Simulation summary

Compound; Space group; Case; lab value; Method; Remark; Result
corundum-type In2O3(0001) surface; R-3c; 4.9 Å thick layer; -; TPSS; doubtful: it includes the strain energy of another functional's geometry; surface energy γ 1.23 J m⁻²
monoclinic BiSb3Se2Te4; Cm; atomically thin sheet, 1L; -; RPBE+D3; -; ionization potential (IP) 4.72 eV
BiSbSe2Te; R3m; sheet, 3 layers; -; DFT (PBEsol); -; EA 4.83 eV
orthorhombic ordered Sn0.5Ge0.5Se; Pmc21; atomically thin sheet, number of layers: 2; -; rSCAN; doubtful; EA 4.08 eV
trigonal CdSSeZn(11-20) surface; P3m1; 4.1 Å thick layer; Cd0.5Zn0.5S0.5Se0.5 (wurtzite, P63mc): band gap = 2.45 eV (film, 300 K, optical transmission); DFT (PBEsol); -; theoretical bandgap 2.50 eV
trigonal ordered Si0.5Ge0.5; P3m1; substitutional aluminum on the silicon site, 1 of 18 replaced; -; DFT (PBE); doubtful; substitutional energy 0.21 eV
TiSiC2; P3m1; -; -; DFT (PBE); -; mean atomic volume 11.8 Å3/atom
Al2InGaTeSe3; -; Pb substituting for Al (next to 1 Ga and 3 Se) in a sheet, 1 in 8; -; PBEsol+D3(BJ); doubtful; WF 4.75 eV
hexagonal CSn; P63mc; substitutional boron on the carbon site (site 2 of 3), 1 of 24 replaced; -; r2SCAN meta-GGA; -; "length of lattice vector a 3.573 Å; c 17.54 Å; average distance from the dopant site to its 4 nearest neighbors 2.208 Å; relative variation of the volume per atom 0.605 %"
tetragonal CdTe3Zn2(100) surface; I-4m2; 6.6 Å thick layer; -; DFT (PBE); doubtful: it includes the strain energy of another functional's geometry; surface energy γ 0.23 J m⁻²
Cd4ZnTe5; Imm2; -; -; DFT-LDA; -; CBM effective mass 0.04 m₀
B1 PSc(001) surface; -; 15.9 Å thick layer; -; DFT (PBE); -; WF 4.42 eV
MgTiO3; C2/m; (001) surface, 11.8 Å film; -; DFT (PBE); -; ionization potential (IP) 7.98 eV
monoclinic PtS8SnZr2; C2/m; atomically thin sheet, number of layers: 2; -; PBE+D3(BJ); -; EA 5.26 eV
hexagonal GaSe(11-20) surface; P63/mmc; 5.7 Å thick layer; -; DFT (PBE); -; "average distance from each atom to its closest neighbor 2.712 Å; slab thickness between the outermost nuclei 3.670 Å; shortest interatomic distance 2.701 Å"
rhombohedral AlNi; R-3m; -; AlNi (Pm-3m): volume = 11.96 Å³/atom (diffraction); DFT-LDA; -; mean atomic volume 11.7 Å3/atom
C5SiTa6; -; film with its surfaces parallel to the (100) planes, thickness ≈ 10 Å, indexed as {110} in the underlying cubic cell, Nb substituted for the outermost Ta; -; DFT (PBE); -; "average distance from each atom to its closest neighbor 2.169 Å; thickness d from the bottommost to the topmost atom 7.909 Å; substituent–host nearest-neighbor distance in the film 2.094 Å"
AlGa5SSe5; -; atomically thin sheet; -; PBE0@PBE; doubtful; EA 3.00 eV
1T-Te2V; P-3m1; atomically thin sheet, 1L; -; DFT-LDA; -; net spin moment 0.09 μB/atom
rhombohedral CaCsH3; R-3m; neutral oxygen interstitial defect, biaxial ε∥ = -1%, (111) plane in the ordered lattice's basis, cell size 45 atoms, μi at pure-element values; -; PBE+D4; doubtful: it includes the strain energy of another functional's geometry; formation energy -3.54 eV
InAl3N4; P3m1; -; -; r²SCAN+D3(BJ); -; "theoretical widest band gap in the vicinity of the Fermi level 1.751 eV; theoretical E_LUMO − E_HOMO 1.751 eV"
hexagonal AgCo4Cu3; P-6m2; -; -; EAM (force field); -; mean atomic volume 12.3 Å3/atom
rhombohedral ordered Sc0.75Al0.25N; R-3m; neutral nitrogen vacancy (next to 6 Sc), relative to the pure elements, supercell of 32 atoms; -; MACE-MPA-0 (machine-learned potential); -; formation energy 3.72 eV
rhombohedral AlO3Sc; R3c; substitutional lead on the aluminum site, 12.5% Pb-doped; -; DFT (PBE); -; "cell spin magnetic moment 0.999 Bohr magnetons; max. atomic spin moment ms 0.255 Bohr magnetons"